Hf4AuGeC2 (Amm2, No. 38)
functional: r²SCAN
mean atomic volume: 16.1 Å^3/atom

CsCuCdSe2 (Cmme, No. 67)
functional: PET-OMAD-S (machine-learned potential)
mean atomic volume: 28.4 Å^3/atom

LaNbO4 (Cmc21)
functional: r²SCAN
mean atomic volume: 13.7 Å^3/atom
experiment: LaNbO4 (C2/c): volume 13.85 Å³/atom (diffraction)

Cd5S3Se2 (Immm, No. 71)
functional: GGA-PBEsol
mean atomic volume: 20.7 Å^3/atom

MnIr2Ga4 (C2/m)
functional: GGA-PBEsol
mean atomic volume: 14.9 Å^3/atom

Y5SiSe4 (I4/m)
functional: MACE-MPA-0 (machine-learned potential)
mean atomic volume: 24.3 Å^3/atom

InAl3N4 (R3m, No. 160)
functional: HSE
mean atomic volume: 11.6 Å^3/atom

BaLa3 (P4/mmm, No. 123)
functional: PET-OMAD-S (machine-learned potential)
remark: doubtful: it relaxed to a cell whose proportions differ from the given one's by over 8%
mean atomic volume: 38.5 Å^3/atom